| Compound | Symmetry | System | Theory | Remark | Result | experimental value |
|---|---|---|---|---|---|---|
| Ti6Ga2BC | C2/m, No. 12 | - | HSE06 | - | theoretical band gap 0.00 eV | - |
| NaO3 | P21 | at 20 GPa | HSE06 | doubtful: the cell's symmetry or starting geometry may have kept it from a lower structure | volume per atom 9.2 Å3/atom | NaO3 (Imm2) at ambient pressure: volume 13.33 Å³/atom (diffraction) |
| Ba4ZnCuO6 | C2/m, No. 12 | - | LMBJ | - | magnetic moment per atom 0.08 Bohr magnetons per atom | - |
| AlSiCN | P3m1 | -0.8% uniaxial strain along [11-20] | AM05 | - | strain energy Es 0.871 meV atom⁻¹; uniaxial stress (tension positive) -3.231 GPa | - |
| ZnP2 | I4122, No. 98 | - | revPBE0 | - | theoretical band gap 2.36 eV | ZnP2 (β): band gap 1.6 eV (single crystal, direct, forbidden transition, E perpendicular to c, optical absorption) |
| YSeO3F | P21/m, No. 11 | +0.75% uniaxial strain along [100] | r²SCAN | - | cell length a 4.419 Å; length of lattice vector b 7.010 Å; cell length c 6.550 Å; theoretical density 3.868 g/cm³; average nearest-neighbour interatomic distance 1.863 Å; shortest Y–neighbor distance in the first coordination shell 2.201 Å | - |
| Mg4ZnCdS6 | C2/m, No. 12 | at 20 GPa | PBEsol | - | theoretical band gap 1.74 eV | - |
| Fe7Al2 | P-3m1, No. 164 | - | PBEsol+SOC | - | theoretical band gap 0.00 eV | - |
| Bi4Te3S3 | Pmn21, No. 31 | - | HSE06+D3(BJ) | - | formation energy per atom -0.31 eV atom⁻¹ | - |
| Ag2HgSiS2Se2 | Fmm2, No. 42 | - | mTASK | - | electron effective mass m* 0.20 mₑ | - |
| SiGe3 | Cmcm, No. 63 | - | PET-MAD-S 1.6 (machine-learned potential) | - | volume per atom 22.1 Å3/atom | - |
| wurtzite MgTe | - | +1.5% shear strain between [11-20] and [0001] | PBEsol | - | frequency of the lowest Γ-point optical mode (negative values denote imaginary frequencies) 36.30 cm-1; average κL at 300 K 8.046 W/mK; κL (⊥ c, 300 K) 7.706 W/mK; lattice thermal conductivity parallel to c (300 K) 8.726 W/mK; average κL at 300 K (isotopically pure) 8.273 W/mK | - |
| KNa2Au3SbP | R3m | +1.6% biaxial strain in the (0001) plane | PBEsol | - | frequency of the lowest Γ-point optical mode (negative values denote imaginary frequencies) 38.02 cm-1 | - |
| Sn3MnO | Pm-3m, No. 221 | - | r²SCAN | - | formation energy per atom -0.06 eV atom⁻¹ | - |
| Sr2ZnO3 | Imm2, No. 44 | - | HSE06 | - | volume per atom 15.2 Å3/atom | - |
| OsO4 | I-42m, No. 121 | at 4 GPa | LDA | - | frequency of the lowest Γ-point optical mode (negative values denote imaginary frequencies) 170.7 cm-1 | - |